Within DFT-HSE06, ScTi(BO3)2 [P-1, triclinic] is found to have a formation energy of -3.00 eV per atom.

Within DFT-r2SCAN, Bi12WMo3Te2O36 [P1, triclinic] is found to have a density of 8.65 g/cm³, an energy above competing phases of 6 meV/atom and a cohesive energy of 4.54 eV/atom.

Within DFT-r2SCAN, the (331) surface of TaVMn2 [Fm-3m] (no spin) is found to have a surface energy of 3.59 J/m².

BaPb14Ti16SnO48 [Pmm2, orthorhombic] was studied in DFT-r2SCAN, where its volume equals 13.3 Å³ per atom.

Cd3GaSbSe2S [Pmm2, orthorhombic] was studied in DFT-r2SCAN, where its volume equals 28.0 Å³ per atom.

Within DFT-r2SCAN, LuTiN2 [R-3m, rhombohedral] is found to have a formation energy of -1.91 eV per atom.

Within DFT-r2SCAN, the (110) RhPdAl2 surface [Fm-3m, cubic] is found to have a work function of 4.87 eV.

CdZn5Se3S3 [P1, triclinic] was studied in DFT-HSE06, where its calculated band gap equals 2.52 eV.

Mg2TaN3 [Cmc21, orthorhombic] was studied in DFT-r2SCAN, where its net magnetic moment equals 0.00 μB per atom.

MgAl3SiN5 [P21, monoclinic] was studied in r2SCAN+rVV10, where its volume equals 10.4 Å³ per atom.

Within DFT-r2SCAN, AlRhO3 [R3c, rhombohedral] is found to have a density of 6.18 g/cm³, an energy above competing phases of 45 meV/atom and a cohesive energy of 5.59 eV/atom.

Within DFT-r2SCAN, MgTiNbN3 [P63mc, hexagonal] is found to have a volume of 10.0 Å³ per atom.

La3Se4 [I-43d] was studied in DFT-r2SCAN, where its formation energy equals -2.30 eV per atom. As measured, it has a formation enthalpy of -1340 kJ/mol (298 K).

Within DFT-r2SCAN, CaB2O4 [C2/c] is found to have a shear modulus of 41 GPa and a Young's modulus of 105 GPa.

Within r2SCAN+rVV10, the (0001) surface of C2H2B3N3 [R3m] is found to have a surface energy of 0.17 J/m².

Within DFT-HSE06, MnAl2Sb2Te [P3m1] (wavelength: 248) is found to have a refractive index at 248 nm on HSE06's bands of 2.47 and a birefringence at 248 nm on HSE06's bands of 0.512.

B27 HfB was studied in DFT-r2SCAN, where its net magnetic moment equals 0.00 μB per atom.

Within r2SCAN+D4, the (001) ScHf surface [P4/nmm, tetragonal] is found to have a surface energy of 1.17 J/m².

CaThV2O8 [I-4m2, tetragonal] was studied in r2SCAN+U, where its lattice thermal conductivity along a at 300 K by the Boltzmann equation in r2SCAN+U equals 5.72 W/(m K), its lattice thermal conductivity along b at 300 K by the Boltzmann equation in r2SCAN+U equals 5.72 W/(m K), its lattice thermal conductivity along c at 300 K by the Boltzmann equation in r2SCAN+U equals 7.09 W/(m K), its lattice thermal conductivity in its best direction at 300 K by the Boltzmann equation in r2SCAN+U equals 7.09 W/(m K), its free path beyond which half of the heat is carried at 300 K by the Boltzmann equation in r2SCAN+U equals 32.7 nm and its mean lattice thermal conductivity with one isotope of each element at 300 K by the Boltzmann equation in r2SCAN+U equals 6.19 W/(m K).

CaZnO2 [P3m1, trigonal] was studied in TASK, where its calculated excess of the least direct gap over the band gap in TASK equals 0.00 eV.

Sc8O6N [Fm-3m, cubic] (spin-orbit: if heavy) was studied in isotropic Eliashberg theory in r2SCAN, where its superconducting temperature by isotropic Eliashberg theory in r2SCAN, with any correction for spin-orbit coupling equals 3.3 K.

the (120) MgCd3Si4As8 surface [P1, triclinic] was studied in DFT-r2SCAN, where its surface energy equals 0.59 J/m².

KGa2F6 [Fm-3m, cubic] was studied in r2SCAN, from the optical spectrum, where its plasma energy of the free electrons equals 3.62 eV.

Within linear response in r2SCAN, Sr4CdSi7 [C2] is found to have an electron-phonon coupling λ of 0.44.

Within DFT-r2SCAN, K2Na2Sr2Hg2BiSbAs2 [Pm, monoclinic] is found to have a net magnetic moment of 0.00 μB per atom.

Within DFT-r2SCAN, LiYFeH6 [F-43m, cubic] is found to have a net magnetic moment of 0.00 μB per atom.

Within G0W0@r2SCAN, with spin-orbit coupling where it matters, at 300 K, SrTa2O6 [P4/mmm, tetragonal] is found to have a density-of-states mass of the electrons by G0W0 of 0.72 mₑ.

Within r2SCAN+rVV10, the (103) InSn surface [P4/mmm, tetragonal] is found to have a surface energy of 0.56 J/m².

Ca4(O2)F6 [C2/m] was studied in DFT-HSE06, where its calculated least direct gap equals 6.30 eV.

ZnGa4ON4 [R3m, rhombohedral] (temperature: 300, grain: 20) was studied in DFT-r2SCAN, where its lattice thermal conductivity along c at 300 K by the Boltzmann equation in r2SCAN equals 46.76 W/(m K).

Cs2RbInAs2 [Ibam] (temperature: 300) was studied in Boltzmann equation in PET-MAD, on a structure that the potential relaxed and DFT didn't, where its share of the lattice thermal conductivity that is tunnelling between modes at 300 K by the Boltzmann equation in a learned potential equals 11.33 %, its share of the heat-carrying phonons' scattering that is by four-phonon collisions at 300 K by the Boltzmann equation in a learned potential equals 17.2 %, its free path beyond which half of the heat is carried at 300 K by the Boltzmann equation in a learned potential equals 15.6 nm, its lattice thermal conductivity along a at 300 K by the Boltzmann equation in a learned potential equals 0.66 W/(m K), its lattice thermal conductivity along b at 300 K by the Boltzmann equation in a learned potential equals 0.44 W/(m K) and its lattice thermal conductivity along c at 300 K by the Boltzmann equation in a learned potential equals 0.87 W/(m K).

Within DFT-r2SCAN, Pt2ZnGa2 [P-3m1, trigonal] is found to have a root-mean-square Fermi velocity of 9.94 10⁵ m/s, a plasma frequency along a of 7.03 eV, a plasma frequency along b of 7.03 eV and a plasma frequency along c of 5.79 eV.